Crystal, Space group, System, Functional, Remark, Calculated band-gap energy [eV], experiment
Bi2RuAlO6, R-3, -, PBEsol+DMFT, -, 0.69, -
NaScO2, R3m, -, HSE06 hybrid DFT, -, 5.95, -
Rb2BiSbO4, C2, +3% uniaxial strain along [100], r2SCAN meta-GGA, -, 2.36, -
Sn2GeSTe2, Cm, -, r2SCAN meta-GGA, -, 0.44, -
Sn4Si3C, P3m1, "(0001) plane strained biaxially by +2.25%, remaining dimensions unchanged", DFT-LDA, -, 0.00, -
InAl2P2Bi, Cm, -, TPSSh, -, 1.13, -
Cu2SnS3, Imm2, -, HSE06 hybrid DFT, doubtful, 0.48, -
Rb2TlI3, Immm, -, HSE06 hybrid DFT, -, 4.16, -
ZnS, P3m1, +5.4% shear strain between [0001] and [1-100], evGW0@PBEsol, -, 3.41, unstrained ZnS (β (cubic)): band gap = 3.6 eV (direct)
wolframite-type ScNbO4, -, uniaxial strain ε = -2% along [001], HSE06 hybrid DFT, -, 5.22, "unstrained ScNbO4 (monoclinic wolframite-type, P2/c): band gap = 4.8 eV (powder, UV-vis diffuse reflectance)"
CsCuTe, P-6m2, -, DFT (PBEsol), -, 0.61, -
cubic ThO2, -, uniaxial strain ε = -2.25% along [111], HSE06 hybrid DFT, -, 6.15, "unstrained ThO2 (fluorite (cubic), Fm-3m): band gap = 5.4 eV (single crystal, spectroscopic ellipsometry)"
KNaLiVTe4, I-4, -, HSE06 hybrid DFT, -, 1.25, -
Zn2GeSiN4, I-4, -3% biaxial strain in the (001) plane, DD-RSH-CAM, -, 4.84, -
CaZn2P2, P-3m1, -, HSE06 hybrid DFT, -, 1.56, -
BaAgSb, P63/mmc, -, HSE06 hybrid DFT, "doubtful: differences from other cells or methods may come from unequal k-meshes, smearings or other settings", 0.60, -
Sc2AlSi2, Immm, -, HSE06 hybrid DFT, -, 0.00, -
GaAsSiTe, P3m1, with the lattice vectors of GaAsSiSe, rev-vdW-DF2, -, 0.00, -
MgCu2Ga, P4/mmm, +3.6% shear strain between [100] and [001], HSE06 hybrid DFT, -, 0.00, -
ordered Sn0.25Ge0.5Si0.25O2, P-4, -, HISS, -, 6.47, -
wolframite InTaO4, -, -, GW (G₀W₀@r2SCAN), -, 5.43, -
TiMo2Pt2Al3, P4mm, -, HSE06 hybrid DFT, -, 0.00, -
Ti2Pt2NiCuAl2, P-4m2, -1% uniaxial strain along [001], HSE06 hybrid DFT, -, 0.00, -
MoP2, Cmc21, -1.5% uniaxial strain along [100], HSE06 hybrid DFT, -, 0.00, "unstrained MoP2 (orthorhombic Cmc21): band gap = 0 eV (metallic, no gap)"
Na2SrSiO4, I-42m, -, HSE06 hybrid DFT, -, 5.58, -
TiPt5P, P4/mmm, +1.5% shear strain between [110] and [001], HSE06 hybrid DFT, -, 0.00, -
MgZrO3, R-3, -, r2SCANh, -, 5.99, -
SnC2N2O2, P-1, -, HISS, -, 4.55, -
ordered In0.25Ga0.75Y, P4/mmm, -, HSE06 hybrid DFT, -, 0.00, -
ZnIn2SnO6, R3, -, DFT (PBEsol), -, 1.17, -
SrHe2TiF6, Fm-3m, -, HSE06 hybrid DFT, -, 7.22, -
ScAgGa, P-6m2, uniaxial strain ε = -0.75% along [1-100], DFT (PBEsol), -, 0.00, -